Formula	Space group	Method	Calculated bandgap [eV]	observed
CuFe2GaTe4	I-42m	hybrid DFT (HSE06)	1.73	-
YPS4	I4_1/acd	hybrid DFT (HSE06)	3.19	-
ScCrF6	Fm-3m	hybrid DFT (HSE06)	5.55	-
Ac3CoO6	Cmc21	hybrid DFT (HSE06)	3.26	-
CsInH4	I4_1/amd	hybrid DFT (HSE06)	4.97	-
antifluorite Sr2Si	-	hybrid DFT (HSE06)	0.77	-
B1 BaTe	-	r²SCAN+rVV10	1.91	-
orthorhombic CsClO4	-	hybrid DFT (HSE06)	7.74	-
Ca(OH)Cl	P63mc	hybrid DFT (HSE06)	6.98	-
NbSbO5	C2/c	DFT (r2SCAN)	2.72	-
Mg2ZnS3	Cc	hybrid DFT (HSE06)	4.16	-
Gd2Zr2O7 pyrochlore	-	DFT (r2SCAN)	3.55	-
AgGaMo2O8	C2/c	an optimally tuned hybrid with spin-orbit coupling	3.21	-
alpha-ThC2	C2/c	DFT (r2SCAN)	0.00	band gap = 0 eV (metallic, no gap)
Ba2InSbO6	Fm-3m	hybrid DFT (HSE06)	2.62	-
AgGa3As2Se2	Fmm2	hybrid DFT (HSE06)	0.73	-
dimorphite (As4S3)	Pnma	hybrid DFT (HSE06)	2.79	-
CsLu2Cu3Se5	Cmcm	hybrid DFT (HSE06)	2.09	-
YCo4B4	P4_2/nmc	DFT (r2SCAN)	0.00	-
pseudobrookite-type Sc2TiO5	-	hybrid DFT (HSE06)	4.92	-
rosiaite-type SrSb2O6	-	an optimally tuned hybrid with spin-orbit coupling	5.92	band gap = 5.0 eV (powder, optical)
Ba2GaSbS5	Pnma	DD-r²SCANH with spin-orbit coupling	3.46	-
RbCuMnSe2	I-4m2	DFT (r2SCAN)	1.85	-
Zn3BeS4	R3m	hybrid DFT (HSE06)	3.75	-